Computed values

Task: estimate the LDA result for B2 PdAl (Pm-3m) (at 10 GPa).
Answer: theoretical band gap 0.0 eV

Q: What does PBE+D3(BJ) give for TiPtS2Se2 (P2/m)?
A: The E_f is -0.8 eV atom⁻¹.

Q: What does PBE give for Co4Fe7Mo6C5 (C2/m, No. 12)?
A: The E_f is 0.0 eV atom⁻¹.

Q: What does WC give for Pt7Ga (Fm-3m, No. 225) (remark: doubtful: it includes the strain energy of another functional's geometry)?
A: The E_f is -0.2 eV atom⁻¹.

Task: estimate the BLYP result for AuCd2Ag4Pd (R-3m, No. 166).
Answer: E_f -0.1 eV atom⁻¹

Q: What does r2SCAN give for rock salt zinc monosulfide?
A: The theoretical minimum direct band gap is 2.717 eV.
Experiment gives ZnS (zincblende, F-43m) a band gap of 3.8 eV (direct).

Task: estimate the WC result for manganese monotelluride (MnTe) (P6_3/mmc, No. 194) (under biaxial strain of +1% in the (0001) plane).
Answer: mean magnitude of the group velocity on the Fermi surface 3.235 10⁵ m/s and maximum spin magnetic moment on a single atom 3.781 μ_B
Experimentally, MnTe (P63/mmc) has an ordered moment of 4.62 μB (for Mn, at 2 K, by neutron diffraction, on a single crystal).

Q: What does CHGNet 0.3.0 (machine-learned potential) give for GaInO3 (Cm, No. 8) (-0.8% uniaxial deformation along [001])?
A: The E(ε) − E(0) is 0.286 meV/atom and the uniaxial stress σ (positive in tension) is -0.993 GPa.

Q: What does rev-vdW-DF2 give for Al2SnCuS5 (P3m1, No. 156) (P = 4 GPa)?
A: The relative change in volume ΔV/V_0 is -6.168 %.

Q: What does r2SCAN give for thortveitite-type dimanganese diphosphate (under biaxial strain of +0.5% in the (100) plane)?
A: The maximum spin magnetic moment on a single atom is 4.571 μ_B.

Task: estimate the rev-vdW-DF2 result for iron dichloride (FeCl2) (C2/m, No. 12) (+1% uniaxial deformation along [010]) (remark: not the ground state).
Answer: volume per atom 21 Å3/atom
Experimentally, unstrained FeCl2 (R-3m) has a volume of 21.91 Å³/atom (diffraction).

Q: What does rev-vdW-DF2 give for germanous oxide (GeO) (Cmc2_1, No. 36) (P = 4 GPa)?
A: The longest O bond length in the first coordination shell is 2.004 Å and the relative change in volume ΔV/V_0 is -10.19 %.

Task: estimate the PBE result for Ca4KAsO3 (P-6m2, No. 187) (-3% (10-10) biaxial strain, out-of-plane dimension fixed).
Answer: theoretical band gap 1.4 eV

Task: estimate the PBE result for Al2ScLaO6 (R32, No. 155).
Answer: E_f -3.2 eV atom⁻¹

Q: What does r2SCAN give for Si (Pm-3m)?
A: The volume per atom is 16 Å3/atom.
In experiments on Si (Fd-3m), the volume is 20.02 Å³/atom (298 K, diffraction).

Q: What does r2SCAN give for SiSn (F-43m, No. 216)?
A: The density is 4.482 g/cm^3, the mean nearest-neighbour distance is 2.604 Å, the a-axis lattice constant is 6.014 Å and the mean distance between the tin site and the 4 closest atoms is 2.604 Å.